Formula & Symmetry & expt. & Functional & Volume [Å³/atom] \\
\hline
Fr$_2$KAmF$_6$ & Fm$\bar{3}$m, cubic & - & r²SCAN & 22.7 \\
LaIrGe2Si & I4mm & - & r²SCAN & 19.4 \\
Y$_{10}$RuZn$_3$ & P6$_3$/mmc, hexagonal & - & r²SCAN & 26.8 \\
Pd$_{2}$SnU & Pnma & - & r²SCAN & 20.3 \\
SrPuO$_2$Br & P2$_1$/m, monoclinic & - & r²SCAN+U & 23.1 \\
LaTaO$_3$(TeO$_3$) & P$\bar{1}$, triclinic & - & r²SCAN & 14.5 \\
Sc$_4$SnSbTe$_2$ & P2/m, monoclinic & - & r²SCAN+rVV10 & 25.3 \\
SrSc$_2$O$_4$ & Fd$\bar{3}$m, cubic & - & r²SCAN & 14.2 \\
BaRuRhP$_2$ & I$\bar{4}$m2, tetragonal & - & r²SCAN & 19.9 \\
Ca$_3$Mg$_2$Pd$_4$ & C2/m, monoclinic & - & r²SCAN & 22.1 \\
CeMg$_3$ & Fm$\bar{3}$m, cubic & volume = 25.78 Å³/atom (diffraction) & r²SCAN & 25.6 \\
LuVF$_7$ & P2$_1$/m, monoclinic & - & r²SCAN+U & 13.8 \\